Calculated properties

[PBEsol] SnMgO3 [#155], at 5 GPa: atomic volume = 11.0 Å3/atom
[PET-OMat-S (machine-learned potential)] MnFePd6 [Fm-3m]: Hill-averaged shear modulus GH = 60.71 GPa, Hill Young's modulus EH = 160.9 GPa, second-order elastic constant C11 = 197.5 GPa, second-order elastic constant C12 = 130.8 GPa, second-order elastic constant C44 = 90.65 GPa
[MACE-MPA-0 (machine-learned potential)] LaSi2NbO8 [#119]: ΔEf = -2.92 eV/atom
[PBEsol] HgNa4As2 [#166]: θD^el = 184.6 K
[WC] Pd3CoGeSi3 [#6]: electronic density of states near the Fermi level (within about 0.2 eV) = 0.289 states/eV per atom
[LDA] ordered In0.5Ga0.5S0.5Se0.5 [#187]: calculated band-gap energy = 0.59 eV
[PBE] ordered Hf0.25Zr0.75S2 [#47]: density ρ = 4.817 g/cc, ⟨dNN⟩ = 2.699 angstrom, cell length a = 4.429 angstrom, b = 6.245 angstrom, cell length c = 8.833 angstrom, ⟨dNN⟩ (S site, 4-fold coordination) = 2.707 angstrom
[rev-vdW-DF2] FeRuBi2O6 [#25], -0.5% biaxial strain in the (100) plane (remark: doubtful): cell length a = 3.823 angstrom, b = 7.542 angstrom, cell length c = 4.608 angstrom, density ρ = 8.386 g/cc, ⟨dNN⟩ = 1.999 angstrom, distance from oxygen to the closest atom in its first coordination shell = 1.841 angstrom
[rev-vdW-DF2] Ru3Mo [#187], -1.5% uniaxial strain along [11-20]: electronic density of states near the Fermi level (within about 0.2 eV) = 0.957 states/eV per atom, Fermi-surface average of vF = 4.781 10⁵ m/s
[PBE] rosiaite-type PbSb2O6: atomic volume = 15.3 Å3/atom [measured: volume = 14.49 Å³/atom (diffraction)]
[vdW-DF-C09] MoWZr [#74], -0.5% biaxial strain in the (001) plane: atomic volume = 18.0 Å3/atom
[r2SCAN] NbZrSrKO6 [#129], +2.25% biaxial strain in the (001) plane, other dimensions held (remark: doubtful): hole effective mass mh* harmonically averaged over directions = 1.669 mₑ
[PBE] ZrAl2BaO6 [#155]: electron effective mass m* = 0.87 mₑ
[MACE-MPA-0 (machine-learned potential)] Al2YLaO6 [#155], +2.4% biaxial strain in the (0001) plane: energy relative to the unstrained structure = 16.69 meV atom⁻¹, average in-plane normal stress (+ tensile, − compressive) = 10.01 GPa
[PBE] ordered Zr0.5Ti0.5Ge [#31], on the lattice of ZrTiSi2: ⟨dNN⟩ = 2.579 angstrom, ⟨dNN⟩ (Ge site, 9-fold coordination) = 2.675 angstrom
[PBEsol] ScLaPbO4 [#107], +1.5% uniaxial strain along [001]: hole effective mass mh* harmonically averaged over directions = 0.811 mₑ, energy relative to the unstrained structure = 0.423 meV atom⁻¹, uniaxial stress (+ tensile, − compressive) = 0.662 GPa
[rSCAN] WC-type NbN [P-6m2], at 6 GPa: atomic volume = 10.9 Å3/atom [measured: NbN (P-6m2) at ambient pressure: volume = 10.44 Å³/atom (diffraction)]
[GW (G0W0@PBEsol)] HfSnO4 [P-4m2], at 3 GPa: calculated band-gap energy = 3.28 eV
[PET-OMAD-S (machine-learned potential)] SnInCu2Au2 [#107], +3.38% shear strain between [110] and [001]: energy relative to the unstrained structure = 1.647 meV atom⁻¹, shear component of the stress tensor = 0.911 GPa
[r2SCAN] Ti2Pb3O7 [#139]: density ρ = 8.628 g/cc, ⟨dNN⟩ = 2.129 angstrom, cell length a = 3.922 angstrom, cell length c = 20.75 angstrom, ⟨dNN⟩ (Ti site, 6-fold coordination) = 1.966 angstrom
[PBE0] ε-FeSi [#198], +2% biaxial strain in the (111) plane, other dimensions held: calculated Eg (direct) = 2.291 eV [measured: unstrained FeSi (cubic FeSi (B20), P213): smallest direct gap = 0.07 eV (single crystal, 7 K, spectroscopic ellipsometry)]
[AM05] HfZrTi2Si8 [Cm]: electronic density of states near the Fermi level (within about 0.4 eV) = 0.280 states/eV per atom
[rSCAN] CoP2O6 [#136] (remark: doubtful: it includes the strain energy of another functional's geometry): ΔEf = -1.71 eV/atom
[optB88-vdW] Ga2CdS4 [#227]: ΔEf = -0.76 eV/atom